Simulation summary

## TiBr3 in R-3, sheet, 1 layer
DFT-LDA results
work function: 5.16 eV

## hexagonal CdH₂O₂
DFT-LDA results
hole mass (harmonic mean over directions): 1.097 m_e

## ordered Hf₀.₅Ti₀.₅Si₂ in C2/m
DFT (PBE) results
density of states within about 0.4 eV of the Fermi level: 0.282 states/eV per atom

## In₇Te₁₀ in R32, substitutional iodine on the tellurium site (site 2 of 5), 1 of 20 replaced
PBE+D3 results
remark: doubtful: it includes the strain energy of another functional's geometry
substitution energy: -0.35 eV

## Sn₄CuAu₃ in P2/m
BLYP results
remark: doubtful: it includes the strain energy of another functional's geometry
formation energy: 0.01 eV per atom

## GeSi₂N₄ in Pm, substitutional carbon on the nitrogen site (site 4 of 8), 1 of 16 replaced
PBE+D3(BJ) results
calculated widest gap near the Fermi level: 2.339 eV
calculated gap between filled and empty levels: 0.545 eV

## Li9Al4 in P-1, (100) surface, 13.0 Å film
PET-MAD-S 1.6 (machine-learned potential) results
surface energy: 0.99 J/m²

## CuAl₂, (110) thin film, thickness ≈ 8 Å
DFT (PBE) results
lattice constant a: 4.091 Å
lattice constant b: 5.786 Å
mean distance to the nearest neighbour: 2.517 Å
height between the outermost atoms: 6.254 Å

## CuCsO in Cmcm, (100) face, film 8.9 angstroms in thickness
DFT (PBEsol) results
mean distance to the nearest neighbour: 2.209 Å
distance between the film's outermost nuclei: 5.842 Å
shortest distance between two atoms: 1.820 Å

## 211 MAX phase AlNb₂C, substitutional zinc on the aluminum site, 1 of 8 replaced
r2SCAN meta-GGA results
substitution energy: 0.70 eV

## SnCs₄Te₃S in R3m
HSE06 hybrid DFT results
remark: doubtful: it includes the strain energy of another functional's geometry
energy of mixing from Cs4SnS4 and Cs4SnTe4 in the P-43m structure: 14.09 meV/atom

## WMoS4 in Pm, sheet, 2 layers
LDA (VWN) results
calculated band gap: 1.16 eV
expt.: WMoS4 (alloy, P63/mmc): band gap = 2.2 eV (1 layer, 300 K, scanning tunnelling spectroscopy)

## Ga₃Pt₂ in P-3m1, substitutional copper on the platinum site, 1 of 12 replaced
DFT (PBEsol) results
remark: doubtful
substitution energy: 1.28 eV

## GaAlSb2 in C2/m, neutral H interstitial, 32-atom cell, from the pure elements
PBE+D3 results
remark: doubtful: it includes the strain energy of another functional's geometry
formation energy: 0.71 eV

## Al4AsSb3 in P-43m
DFT (PBEsol) results
lattice constant a: 6.047 Å
density: 4.117 g/cm³
mean distance to the nearest neighbour: 2.567 Å
mean distance from Al to its 4 nearest neighbours: 2.620 Å

## HfSiO₄ in I4₁/amd, (110) face, film 4.7 angstroms in thickness
HSE06@PBE results
calculated band gap: 5.68 eV
expt.: bulk HfSiO4 (amorphous): band gap = 6.0 eV

## ZrP₂ in Pnma, (010) face, film 5.2 angstroms in thickness
DFT (PBEsol) results
density of states within about 0.2 eV of the Fermi level: 0.245 states/eV per atom

## NiCoFe₂ in P4/mmm, (110) face, film 4.1 angstroms in thickness
r2SCAN meta-GGA results
remark: doubtful: the cells may differ in a second way, such as a distortion that only some of them made, so their differences needn't come from the stated change
density of states within about 0.2 eV of the Fermi level: 0.482 states/eV per atom
spin polarisation near the Fermi level: -37.72 %

## Fe5CoRhPd3 in P4mm
DFT (PBEsol) results
magnetic moment: 1.79 μB per atom

## rutile SnO2 in P42/mnm, (001) surface, 8.0 Å film
HSE06@PBE results
ionization energy: 7.86 eV
expt.: SnO2 (P42/mnm): ionisation energy = 8.6 eV

## ordered Sn₀.₆Si₀.₄ in R-3m, neutral vacancy on the silicon sublattice (next to 4 Sn), Sn-rich environment, 30 atoms per supercell
DFT (PBEsol) results
formation energy: 0.66 eV

## GeSi₂ in P3m1, substitutional arsenic on the silicon site (next to 4 Si), 1 of 16 replaced
r2SCAN meta-GGA results
substitution energy: 0.55 eV

## ZnSn2O3 in Cm
DFT (PBE) results
density: 5.671 g/cm³
mean distance to the nearest neighbour: 2.140 Å
lattice constant a: 9.585 Å
lattice constant b: 5.474 Å
lattice constant c: 8.422 Å
β of the conventional cell: 111.6 °

## InTe in P-6m2, sheet, 3 layers
PBE+D3 results
electron affinity: 4.07 eV

## W2MoS9 in Cmmm
PET-OMAD-S (machine-learned potential) results
volume: 27.0 Å³ per atom

## SnTiS₃Te in P3m1, ε_biaxial = -0.5%, strain plane (0001) in the ordered-cell basis
DFT-LDA results
density of states within about 0.4 eV of the Fermi level: 0.205 states/eV per atom

## PbAs₂O₆ in P-31m
DFT (PBEsol) results
elastic constant C44: 46.01 GPa
highest zone-centre vibration of the computed cell: 712.8 cm⁻¹
Poisson's ratio (Hill average): 0.296
longitudinal speed of sound in a polycrystal: 5.567 km/s
transverse speed of sound in a polycrystal: 2.994 km/s
elastic Debye temperature: 425.7 K

## face-centered cubic Ti
r2SCAN meta-GGA results
volume: 17.4 Å³ per atom
expt.: Ti (P63/mmc): volume = 17.66 Å³/atom (diffraction)

## AlSc₃O₆ in R3
DFT-LDA results
calculated widest gap near the Fermi level: 4.312 eV
calculated gap between filled and empty levels: 4.312 eV

## BiKS₂, (11-20) thin film, thickness ≈ 10 Å
DFT (PBEsol) results
electron affinity: 3.21 eV

## ordered AlAs₀.₅Sb₀.₅ in R3m, (11-20) face, film 12.6 angstroms in thickness
DFT (PBEsol) results
ionization energy: 4.97 eV

## quartz (SiO₂) in P3₂21
HSE06@PBE results
calculated smallest direct gap: 7.985 eV
expt.: SiO2 (P42/mnm): optical gap = 8.75 eV (single crystal, 290 K, optical absorption threshold)